DFT results

Crystal; Symmetry; System; Theory; Calculated smallest direct gap [eV]; experiment
HfSn2N4; P21/m, monoclinic; at 5 GPa; GLLB-SC; 2.475; -
MgCd3Zn4O8; Pm, monoclinic; -; PBE+D3; 0.378; -
PbSnO2; P4mm, tetragonal; -; HSE06@PBE; 2.496; -
NaNbCl6; -; nanosheet; r²SCAN+D3(BJ)-ATM; 2.619; -
InGaSSe; -; nanosheet, +1% uniaxial strain along a shortest lattice vector; HSE03; 1.973; -
BaSrTi2O6; Fm-3m, cubic; +2.4% biaxial strain in the (110) plane; PBE; 1.715; BaSrTi2O6 (alloy, Pm-3m): smallest direct gap = 3.96 eV (film, optical transmittance)
cubic Si3N4; -; +1.6% biaxial strain in the (110) plane, other dimensions held; HSE06@PBE; 4.465; unstrained Si3N4 (c (cubic), Fd-3m): band gap = 4.8 eV
LiBiZr2O6; P4/mmm, tetragonal; -; HSE03; 3.506; -
ZnPb4Se5; I-4m2, tetragonal; -; r2SCAN; 0.768; -
ZrSnS4; -; nanosheet; HSE06; 1.750; -
wurtzite CdS; P63mc; -; GW (G₀W₀@PBE); 1.879; band gap = 2.4 eV (295 K)
cubic PbTiO3; Pm-3m, cubic; -; r²SCAN0; 3.754; -
Cu2O; Pn-3m, cubic; +2.4% biaxial strain in the (111) plane; HSEsol; 1.978; unstrained Cu2O (cuprite, Pn-3m): band gap = 2.0 eV
α-GeTe; R3m, rhombohedral; -; PBE; 0.740; -
CuPt-ordered Ga0.5Al0.5As; R3m, rhombohedral; -; HSE06@PBE; 1.363; -
ScInAl2As4; P3m1, trigonal; +1.5% biaxial strain in the (0001) plane; HSE06; 1.659; -
ordered Hf0.5Zr0.5O2; Pc, monoclinic; -; PW91; 4.216; -
TiSiC2; P3m1, trigonal; -; GW (G₀W₀@PBE); 1.781; -
alpha-quartz GeO2; P3221; +1.2% biaxial strain in the (0001) plane; HSE06@PBE; 5.114; unstrained GeO2 (hexagonal, quartz type, P3121): band gap = 6.6 eV
Ba2BiTaO6; Pmm2; -; HSE06@PBE; 3.379; Ba2BiTaO6 (R-3): band gap = 3.2 eV (film, 40 nm, optical absorption)
TiSnS4; I-4; -1.5% uniaxial strain along [001]; GW (G₀W₀@PBE); 2.503; -
alpha-quartz SiO2; P3221, trigonal; -; r²SCANh; 7.686; SiO2 (P42/mnm): optical gap = 8.75 eV (single crystal, 290 K, optical absorption threshold)
YTaO4; P-4m2, tetragonal; -; GW (G₀W₀@PBE); 4.116; YTaO4 (C2/c): band gap = 5.0 eV (transmittance)
lonsdaleite (C); P63/mmc, hexagonal; -; GW (G₀W₀@PBE); 6.678; C (diamond): smallest direct gap = 7.3 eV (E0' transition)